{"compound": "GaAl2N3", "space_group": "C2/m", "system": "(100) surface, 12.3 Å film", "method": "r2SCAN+D3(BJ)", "calculated bandgap [eV]": 2.5, "experiment": "GaAl2N3 (alloy, P63mc): band gap = 4.87 eV (film, optical transmittance and reflectance)"}
{"compound": "CdZn2SeTe2 (100) surface", "space_group": "I-4m2", "system": "10.7 Å slab", "method": "HSEsol", "calculated bandgap [eV]": 2.0}
{"compound": "Cs2PdH2 (001) surface", "space_group": "Pnnm", "system": "13.6 Å slab", "method": "r2SCAN+SOC", "calculated bandgap [eV]": 1.9}
{"compound": "TiTa2Mo", "space_group": "Immm", "system": "(010) surface, 9.2 Å film", "method": "HSE06", "calculated bandgap [eV]": 0.0}
{"compound": "Y3C", "space_group": "Immm", "system": "(010) surface, 5.0 Å film", "method": "HSE12s", "calculated bandgap [eV]": 0.0}
{"compound": "MgGaAlS3Te", "space_group": "P1", "method": "PBEsol+D3(BJ)", "calculated bandgap [eV]": 2.2}
{"compound": "Zr2TiPt4Si4", "space_group": "Immm", "method": "HISS", "calculated bandgap [eV]": 0.0}
{"compound": "fluorite protactinium dioxide", "method": "HSE06", "calculated bandgap [eV]": 0.0}